A neutral Mg-on-La antisite in MgLa2Zn3Al4 (space group P-4m2) (30-atom cell, from the pure elements) was studied in r²SCAN, where its defect formation energy equals 2.99 eV.

Within HSE, tetragonal CdZn2SeTe2 (space group I-4m2) is found to have a calculated smallest direct gap of 1.686 eV.

The (11-20) surface of VTlF2 (space group R-3m) (6.5 Å film) was studied in GGA-PBEsol, where its surface energy equals 0.63 J/m².

monoclinic PtPd2Au (space group C2/m) was studied in PET-OMat-S (machine-learned potential) (remark: without LO-TO splitting), where its top optical phonon equals 191 cm⁻¹.

C substituting for B in LaMn2BSi2 (space group P4/mmm) (1 in 4) was studied in MVS (remark: doubtful: the result may owe much to the strain of another method's geometry), where its density of states within about 0.4 eV of the Fermi level equals 0.439 states/eV per atom, its spin polarisation near the Fermi level equals -23.03 %, its net spin moment of the cell equals 19.76 μB and its largest spin moment on one atom equals 2.801 μB.

Within HSE, TiCu2Al (space group Fm-3m) is found to have a density of states within about 0.4 eV of the Fermi level of 0.321 states/eV per atom.

Within r²SCAN, monoclinic FePt2Au3 (space group Cm) is found to have a mean distance from Pt to its 12 nearest neighbours of 2.817 Å and a mean distance from Au to its 12 nearest neighbours of 2.858 Å.

The (101) surface of Ru2Co2CuAl5 (space group P4/mmm) (11.6 Å film) was studied in HISS, where its work function equals 3.91 eV.

tetragonal Ta2WTiC4 (space group I-4m2) was studied in GGA-PBEsol, where its lowest optical phonon at the zone centre (negative if imaginary) equals 130.4 cm⁻¹.

Within HSEsol, hexagonal TaSi2 is found to have a volume of 14.2 Å³ per atom. As measured, it has a volume of 14.47 Å³/atom (diffraction).

The (0001) surface of Ni3Ge2 (space group R-3m) (12.2 Å film) was studied in r2SCAN+rVV10, where its density of states within about 0.2 eV of the Fermi level equals 0.590 states/eV per atom.

orthorhombic Na4TlI5 (010) (space group Immm) (d_slab = 13.2 Å) was studied in HSE, where its surface energy equals 0.07 J/m².

Within r²SCAN, a neutral V vacancy in TaV2Si6 (space group C222) (36-atom cell, from the pure elements) is found to have a defect formation energy of 3.48 eV.

Within r²SCAN, rhombohedral ZrTiPt2Si2 (11-20) (space group R3m) (d_slab = 4.2 Å) is found to have a mean distance to the nearest neighbour of 2.445 Å, a distance between the film's outermost nuclei of 2.549 Å and a shortest distance between two atoms of 2.354 Å.

3R-ScCuO2 was studied in r²SCAN, where its volume equals 12.7 Å³ per atom. Measurements on ScCuO2 (R-3m) find a volume of 12.75 Å³/atom (diffraction).

Within PBEsol+DMFT, rhombohedral Pt2NiCu5 (space group R3m) is found to have a calculated band gap of 0.00 eV.

A sheet of α-MgCl2 (4-layer slab) was studied in rev-vdW-DF2, where its hole mass (harmonic mean over directions) equals 7.208 m_e.

trigonal HfTiNbN3 (space group P3m1) was studied in r²SCAN, where its energy of formation equals -1.65 eV per atom.

Within r²SCAN, Pb substituting for Al (site 2 of 5) in MgLa2Al7 (space group P-4m2) (1 in 28) is found to have a density of states within about 0.4 eV of the Fermi level of 0.449 states/eV per atom.

tetragonal CaCl2 (101) (space group P42/mnm) (d_slab = 3.5 Å) was studied in vdW-DF, where its ionization potential equals 6.55 eV.

Within GGA-PBEsol, a neutral vacancy on the S sublattice (site 2 of 3) in hexagonal BeLa3CrS7 (space group P63) (24-atom supercell, elemental reference states) (remark: not the ground state) is found to have a defect formation energy of 3.12 eV.

tetragonal Nb5IrRh4 (space group P4/mmm) was studied in GGA-PBEsol, where its density of states within about 0.2 eV of the Fermi level equals 0.814 states/eV per atom.

Within PBEsol+DMFT, trigonal Sr3Ta2TiO9 (space group P-3m1) is found to have a largest lasting moment of a d shell in the paramagnet of 0.274 μB and a largest instantaneous moment of a d shell of 1.346 μB.

orthorhombic TaNiTe2 (space group Pmna) was studied in PBEsol+DMFT, where its largest lasting moment of a d shell in the paramagnet equals 0.035 μB, its largest instantaneous moment of a d shell equals 0.979 μB and its mass enhancement of the quasiparticles equals 1.068.